Computed values

With PET-MAD-S 1.6 (machine-learned potential), we obtain for the hafnium zirconium titanium oxide Hf2ZrTiO8 (space group P2) an atomic volume of 13.5 Å³ per atom.
With PET-OMAD-S (machine-learned potential), we obtain for the hafnium zirconium niobium oxide Hf2ZrNbO8 (space group Amm2) an atomic volume of 10.7 Å³ per atom.
With PET-OMat-S (machine-learned potential), we obtain for the cerium yttrium cobalt boride CeYCo6B4 (space group P6/mmm) an atomic volume of 11.0 Å³ per atom.
Calculations on the cobalt ruthenium silicide Co2RuSi6 (space group P-3m1) with SevenNet-0 (machine-learned potential) yield an atomic volume of 13.6 Å³ per atom.
Calculations on the strontium copper nitride SrCuN (space group P63/mmc) with GGA-PBEsol yield an atomic volume of 14.7 Å³ per atom. In experiments on SrCuN (Pnma), the volume is 17.92 Å³/atom (diffraction).
With DFT-LDA, we obtain for the cadmium scandium sulfide CdSc2S4 (space group C2) an atomic volume of 24.5 Å³ per atom.
With PET-OMat-S (machine-learned potential), we obtain for the indium gallium aluminum nitride In2Ga3AlN6 (space group Cm) an atomic volume of 12.9 Å³ per atom.
With r²SCAN, we obtain for Si2GeSn (space group Pm) an atomic volume of 24.2 Å³ per atom.
Calculations on intermetallic CoAg2Cu5 (space group P3m1) (-1.5% uniaxial strain parallel to [1-100]) with WC yield an atomic volume of 12.8 Å³ per atom.
With GGA-PBEsol, we obtain for the gallium aluminum phosphide Ga7AlP8 (space group P-4m2) (under biaxial strain of +1.2% in the (001) plane) an atomic volume of 20.4 Å³ per atom.
With MACE-MPA-0 (machine-learned potential), we obtain for intermetallic MnPdCo2 (space group P4mm) an atomic volume of 12.8 Å³ per atom.
Calculations on SnSi2C3 (space group I-4m2) (under biaxial strain of +2.4% in the (001) plane) with GGA-PBEsol yield an atomic volume of 12.4 Å³ per atom.
Calculations on rock-salt SnSe (space group Fm-3m) with GGA-PBEsol yield an atomic volume of 26.2 Å³ per atom. Experimentally, it has a volume of 27.27 Å³/atom (diffraction).
With GFN1-xTB (tight binding), we obtain for the indium gallium phosphide InGaP2 (space group Pmn21) (Pm site ordering, fraction of unlike pairs = 50%) an atomic volume of 24.1 Å³ per atom.
Calculations on NbTa3Li2Ag2O12 (space group R3) with PET-OMat-S (machine-learned potential) yield an atomic volume of 11.9 Å³ per atom.
Calculations on the nickel silicide NiSi (space group F-43m) (at p = 12 GPa) with GGA-PBEsol yield an atomic volume of 15.0 Å³ per atom. Experiment gives NiSi (Pnma) at ambient pressure a volume of 12.09 Å³/atom (diffraction).